r2SCAN+rVV10 run on F4Ni5O8V2 [P-1] finished: magnetization M = 0.00 μB per atom
DFT-r2SCAN run on LaMg [Fd-3m] finished: density = 4.49 g/cm3, energy above the convex hull of competing phases = 182 meV/atom, atomisation energy per atom = 2.76 eV/atom, electronic density of states at the Fermi level N(EF) = 1.06 per eV per atom
DFT-PBE run on alpha-O4SrU finished: density = 7.71 g/cm3, atomisation energy per atom = 6.58 eV/atom
DFT-PBE run on CuLi9O10 [C2/m] finished: calculated electronic band gap = 0.00 eV
r2SCAN+rVV10 run on YbBr3 [R-3] finished: calculated lowest direct bandgap = 0.38 eV
DFT-r2SCAN run on GeO2 [R32] finished: volume = 22.2 A^3/atom; vs lab value: GeO2 (P42/mnm): volume 9.22 Å³/atom (diffraction)
DFT-r2SCAN run on rubidium iron titanium oxide RbFeTi2O6 [Cmcm] finished: largest site-resolved magnetic moment = 3.78 μ_B, magnetisation μ0M = 0.00 T, lowest energy among non-FM spin configurations, referenced to FM = -137 meV per magnetic atom
DFT-HSE06 run on cesium tin fluoride CsSnF3 [R-3] finished: calculated electronic band gap = 4.77 eV
DFT-r2SCAN run on thallium indium sulfide TlInS2 [I-4m2] finished: heat of formation = -0.67 eV/atom
DFT-r2SCAN run on K4Nb3O8(OH)2 [Amm2] finished: heat of formation = -2.40 eV/atom
DFT-r2SCAN run on potassium rhenium hydride K2ReH9 [R32] finished: magnetization M = 0.00 μB per atom
DFT-r2SCAN run on double perovskite CuLa2O6Rh finished: magnetization M = 0.20 μB per atom
r2SCAN+D4 run on GeTe [R-3m] finished: density = 5.76 g/cm3, energy above the convex hull of competing phases = -36 meV/atom; vs lab value: GeTe (rhombohedral, R3m): density 6.18 g/cm³ (300 K)
DFT-r2SCAN run on Mn2ReO7 [R-3m] finished: magnetization M = 0.00 μB per atom
the RPA on formation and cohesion (on PBEsol's orbitals) run on lanthanum platinum germanide LaPtGe [P-6m2] finished: RPA energy of formation ΔEf = -1.05 eV/atom
DFT-r2SCAN run on bismuth iron oxide BiFeO3 [P2/c] finished: largest site-resolved magnetic moment = 3.51 μ_B, magnetisation μ0M = 0.00 T, lowest energy among non-FM spin configurations, referenced to FM = -343 meV per magnetic atom; vs lab value: BiFeO3 (R3c): ordered moment 3.75 μB (for Fe), saturation magnetisation 0.0013 T (298 K, approximate, epitaxial film of an antiferromagnet)
DFT-r2SCAN run on LiTaSe2 [R3m] finished: K0 = 73 GPa
r2SCAN+rVV10 run on Au2PRbS4 [I222] finished: density = 5.27 g/cm3, energy above the convex hull of competing phases = 43 meV/atom, atomisation energy per atom = 3.55 eV/atom
DFT-r2SCAN run on Rb3TlH6 [P21/c] finished: magnetization M = 0.00 μB per atom
DFT-r2SCAN run on PbGaO(BO3) [P21/m] finished: magnetization M = 0.00 μB per atom
HSE06 with spin-orbit coupling run on sodium gold oxide NaAuO2 [C2/m] finished: calculated electronic band gap = 3.05 eV
DFT-r2SCAN run on zirconium titanium platinum silicide ZrTiPt2Si2 [Pmn21] finished: density = 10.40 g/cm3, energy above the convex hull of competing phases = 14 meV/atom, atomisation energy per atom = 6.32 eV/atom, electronic density of states at the Fermi level N(EF) = 0.12 per eV per atom
a test of r2SCAN's magnetic order (no splitting calculated) run on CuH4Ni2O10P2 [P21/c] finished: average altermagnetic splitting ⟨ΔE⟩ from HSE06 = 0.000 eV
DFT-r2SCAN run on sodium manganese arsenide Na2Mn5As4 [R-3m] finished: density = 4.63 g/cm3